DFT results

Compound  Symmetry  Case  expt.  Functional  Remark  Result
tetragonal AuBGeS4  I-4, #82  -  -  HSE06 hybrid DFT  -  formation energy -0.3 eV per atom
EuCo4P3  P4/mmm  on the lattice of EuCu4P3  -  HSE06 hybrid DFT  -  calculated VBM–CBM gap 0.0 eV
orthorhombic Fe5Co6In  Immm, #71  biaxially strained by -1.6% in the (001) plane  -  DFT (PBEsol)  -  longest Fe–X distance (X = first-shell neighbor) 2.836 Å; strain perpendicular to the (001) plane 1.187 %
AlBN2  P3m1  -  -  r2SCAN meta-GGA  -  directionally averaged hole effective mass (harmonic mean) 0.783 m_0
trigonal Ca2MgO3  P-3m1, #164  -  -  GW (G0W0@r2SCAN)  -  calculated minimum vertical band gap 6.696 eV
trigonal Ta2GeSeTe  P3m1, #156  -  -  HSE06+D3(BJ)  doubtful: it includes the strain energy of another functional's geometry  formation energy -0.4 eV per atom
tetragonal MnGaGe  P4/nmm, #129  biaxially strained by +2% in the (001) plane  -  DFT (PBEsol)  -  volume 15 Å³ per atom
tetragonal Ir4AuSn5  P4/mmm, #123  -  -  MACE-MPA-0 (machine-learned potential)  -  volume 19 Å³ per atom
InGa4P2As3  Imm2  -  -  r2SCAN meta-GGA  -  calculated VBM–CBM gap 1.0 eV
Cu2GaAlSe4  Aem2  +1.2% biaxial strain in the (001) plane  -  SG4  -  volume 22 Å³ per atom
tetragonal YTaO4  P-4m2, #115  under an applied pressure of 5 GPa  YTaO4 (P2/c) at ambient pressure: volume = 12.21 Å³/atom (diffraction)  r2SCAN meta-GGA  -  volume 11 Å³ per atom
orthorhombic CrNi3Al2  Cmmm, #65  -  -  DFT (PBEsol)  -  magnetic moment per atom 0.5 μB per atom
rhombohedral MgCdSSe  R3m, #160  in the MgZnSSe lattice  -  r2SCAN meta-GGA  -  nearest-neighbor distance averaged over all atoms 2.424 Å; average distance from the Cd site to its 4 nearest neighbors 2.496 Å
rhombohedral Sc6WO12  R-3, #148  -  volume = 11.66 Å³/atom (diffraction)  r2SCAN meta-GGA  -  volume 11 Å³ per atom
L12 TaCo3  -  -  -  SevenNet-l3i5 (machine-learned potential)  -  formation energy -0.3 eV per atom
S  Cmcm  at 4.5 GPa  -  vdW-DF2  -  conduction-band effective mass 0.52 m_0
orthorhombic CsMg2Pb2As3  Pmmm, #47  -  -  PET-MAD-S 1.6 (machine-learned potential)  -  volume 32 Å³ per atom
trigonal MgCd2HgS4  P3m1, #156  -  -  r2SCAN meta-GGA  -  formation energy -0.9 eV per atom
tetragonal CdPtAu6  I4/mmm, #139  -  -  MS0  -  formation energy -0.1 eV per atom
monoclinic MgRh6Pt  C2/m, #12  under an applied pressure of 7.5 GPa  -  MACE-MPA-0 (machine-learned potential)  -  volume 14 Å³ per atom
orthorhombic Pd2Ni3GeSi3  Amm2, #38  under +2.4% shear between [010] and [100]  -  DFT (PBEsol)  -  energy relative to the unstrained structure 1.413 meV per atom; shearing stress (τ) 1.422 GPa
yttrium aluminum garnet (Y3Al5O12)  -  -  optical gap = 6.9 eV (295 K, host exciton peak)  DFT (PBEsol)  -  calculated VBM–CBM gap 4.5 eV
triclinic C4Cl4S3  P-1, #2  under an applied pressure of 2 GPa  -  HSE06+D3  -  conduction-band effective mass 1.17 m_0
monoclinic In2Ti2O7  C2/m, #12  biaxially strained by +2% in the (001) plane  -  HSE06+BSE  -  real part of the complex refractive index at 589 nm with excitonic effects 2.170